DFT results

- C8H11Cl2CuN2 (space group P-1): r2SCAN+rVV10 average volume per atom 10 A^3/atom [experiment: volume 10.51 Å³/atom (193 K, diffraction)]
- Ba4Mg3Ga (space group P4/mmm): DFT-r2SCAN lightness (L*) 79, a* -1, b* 2, colour coordinate C* (CIELAB) 2
- Ba3Zn2Sb4 (space group C2/m): r2SCAN+rVV10 5d-projected local density of states at the Fermi level per eV per barium atom 0.19, 3d-projected local density of states at the Fermi level per eV per zinc atom 0.007, 5s-projected local density of states at the Fermi level per eV per antimony atom 0.032, 5p-projected local density of states at the Fermi level per eV per antimony atom 0.40
- TaMnNi2 (space group P4/mmm): DFT-r2SCAN log-log slope of magnetic moment versus volume 1.51, incompressibility K 200 GPa